La2Sn2O7 [Fd-3m, #227], temperature: 300, grain: 20, mass of: La, mass: 24.3 by Boltzmann equation in the hybrid HSE06, with La's mass set to 24.3 -> average lattice thermal conductivity at 300 K from the Boltzmann transport equation (HSE06, mass of one element changed) 7.59 W/m·K, phonon thermal conductivity κph in the best heat-conducting direction at 300 K from HSE06 Boltzmann transport, with the mass of one atomic species altered 7.59 W/m·K, smallest eigenvalue of κ_lat (HSE06, phonon BTE, T = 300 K, one element's mass altered) 7.59 W/m·K, κL,max/κL,min at 300 K (HSE06 phonon BTE, mass of one element altered) 1.00, isotopically pure κ_lat at 300 K (orientational average, phonon BTE, HSE06, mass substitution on one element) 7.70 W/m·K, HSE06-BTE average phonon linewidth normalized by frequency at 300 K with mass substitution on one element 1.86 %
La2GaAlO6 [R-3] by r2SCAN -> static εr 27.5
zinc-blende ZnSe [F-43m] by r²SCAN+rVV10 -> κ_lat along the a axis at 300 K from the phonon Boltzmann equation in r2SCAN 20.77 W/m·K, r2SCAN lattice thermal conductivity κL in the b direction at 300 K from the phonon Boltzmann equation 20.77 W/m·K, c-axis κ_lat at 300 K from first-principles Boltzmann transport (r²SCAN) 20.77 W/m·K, Λ at κ_cum/κL = 0.5 (r2SCAN phonon BTE, 300 K) 156.8 nm, lattice contribution to the thermal conductivity at 300 K (directional average, single isotope per element, r2SCAN + BTE) 21.99 W/m·K, four-phonon scattering rate of heat-carrying phonons normalized to their total rate at 300 K (Boltzmann equation, r2SCAN functional) 16.5 % [measured: thermal conductivity = 18 W/(m K) (polycrystal, CVD), thermal conductivity = 18 W/(m K) (cubic, single crystal)]
chalcopyrite CuAlTe2 by Boltzmann equation in r²SCAN -> off-diagonal share of the lattice thermal conductivity at 300 K from r2SCAN Boltzmann transport 1.13 %, maximum-to-minimum directional phonon thermal conductivity ratio at 300 K from the r²SCAN functional 1.02, lattice thermal conductivity along the least conductive direction at 300 K (r2SCAN) 9.68 W/m·K, mean fractional phonon linewidth ⟨Γ/ω⟩ at T = 300 K from r²SCAN 1.0 %, average lattice thermal conductivity at 300 K from the Boltzmann transport equation with r2SCAN 9.83 W/m·K [measured: thermal conductivity = 0.032 W/(cm K) (chalcopyrite)]
chalcopyrite ZnSnP2, temperature: 300, mass of: Zn, mass: 183.7 by Boltzmann equation in r²SCAN, with Zn's mass set to 183.7 -> coherence fraction κC/(κP + κC) at 300 K from r2SCAN BTE calculations with one element's mass modified 0.66 %, r2SCAN BTE 4ph share of heat-carrying phonon scattering at T = 300 K with mass substitution on one element 8.7 %, κ-weighted median phonon MFP at 300 K with mass substitution on one element (Boltzmann transport, r2SCAN meta-GGA) 337.7 nm, a-axis lattice thermal conductivity κ_lat at 300 K with mass substitution on one element (r2SCAN, phonon BTE) 16.60 W/m·K, b-axis lattice thermal conductivity at 300 K (BTE, r2SCAN) with the atomic mass of one element changed 16.60 W/m·K, phonon thermal conductivity in the c direction at 300 K from the BTE with r2SCAN force constants and one element assigned a different mass 18.48 W/m·K
Li2AgIn [F-43m, #216] by r2SCAN -> phonon-limited resistivity at 300 K along the most conductive direction (r2SCAN) 8.02 μΩ-cm, ratio of the largest to the smallest principal resistivity calculated with r2SCAN 1.00, electrical resistivity due to phonon scattering at 77 K, calculated with Ziman's formula and the r2SCAN functional 1.39 μΩ-cm, r2SCAN relative temperature coefficient of the electron-phonon resistivity, d(ln ρ)/dT, at 300 K 0.366 % per K, Drude mean free time of electrons at 300 K from the r2SCAN functional 10.7 fs, unscreened plasma frequency ωp from the r²SCAN functional 7.54 eV
Ti3Ru4Si [R-3m, #166] by r2SCAN -> ρ 8.63 g cm⁻³, formation energy with respect to competing phases 13 meV per atom, cohesive energy Ec 6.38 eV per atom, density of states at the Fermi level 0.05 per eV per atom
LuAlO3 [Pnma], (120) surface by r2SCAN -> γ_surf 1.91 J m-2
cubic SrVO3 [Pm-3m, #221] by r2SCAN -> V/N 11.3 Å³ per atom [measured: volume = 11.32 Å³/atom (diffraction)]
Ho3ScO6 [R-3, #148] by r2SCAN -> κ_lat along the a axis at 300 K from the phonon Boltzmann equation in r2SCAN 12.95 W/m·K, r2SCAN lattice thermal conductivity κL in the b direction at 300 K from the phonon Boltzmann equation 12.95 W/m·K, c-axis κ_lat at 300 K from first-principles Boltzmann transport (r²SCAN) 11.37 W/m·K, Λ at κ_cum/κL = 0.5 (r2SCAN phonon BTE, 300 K) 135.0 nm, lattice contribution to the thermal conductivity at 300 K (directional average, single isotope per element, r2SCAN + BTE) 12.42 W/m·K, four-phonon scattering rate of heat-carrying phonons normalized to their total rate at 300 K (Boltzmann equation, r2SCAN functional) 2.5 %
Cu2BeGeS4 [I-42m, #121], gap: HSE06, wavelength: 589, thickness: 500 by r2SCAN -> calculated Kane parameter Ep for the transition across the lowest direct bandgap 1.19 eV
Zr3GaC [Cmcm], (010) surface by r2SCAN -> γ_surf 1.90 J m-2
Lu2W3O12 [Pbcn, #60] by r²SCANh -> calculated minimum direct band gap 6.09 eV, ρ 5.30 g cm⁻³, formation energy with respect to competing phases -8 meV per atom
MgAg3Sn [Cmcm, #63], (131) slab by r2SCAN -> workfunction 4.10 eV
PbSc2Te4 [C2/m, #12], (100) slab by r²SCAN+rVV10 -> IP 4.29 eV
Bi2CuFeO6 [P2_1/c, #14] by r²SCAN+U -> largest site-resolved magnetic moment 3.82 μ_B, magnetisation μ0M 0.30 T, energy of the lowest non-ferromagnetic order relative to the ferromagnetic state 96 meV per magnetic atom
TbHI2 [R3m, #160] by DD-r²SCANH (remark: 4f levels left out) -> excess of the smallest direct bandgap over the fundamental bandgap at the DD-r2SCANH level 0.35 eV
MnCo5Ga4 [R-3m], double counting: fixed, bands: r2scan, kelvin: 600 by r²SCAN+DMFT at 600 K with a fixed double counting -> sensitivity of the electrical resistivity to a factor-of-ten decrease in the assumed scattering rate 36 %, electronic thermal conductivity κe in the paramagnetic state at 600 K from DMFT 10.0 W/m·K
CeMgPd [P-62m, #189] by r2SCAN -> ρ 6.44 g cm⁻³, cohesive energy Ec 3.86 eV per atom
DyCd [Pm-3m, #221], (211) slab by r2SCAN -> workfunction 3.40 eV
Ag2BeSnS4 [I-4, #82] by r2SCAN -> G-modulus 20 GPa, modulus of elasticity in tension 55 GPa
KLiSe [P4/nmm, #129] by HSE06 -> calculated minimum direct band gap 3.56 eV
MgZnTeSe [P3m1, #156] by r2SCAN -> highest principal lattice thermal conductivity (LTC) at 300 K from an r2SCAN phonon BTE calculation 14.95 W/m·K
Ba3ZrF10 [Cmcm, #63], temperature: 50 by r2SCAN -> c-axis κ_lat at 50 K from first-principles Boltzmann transport (r²SCAN) 4.29 W/m·K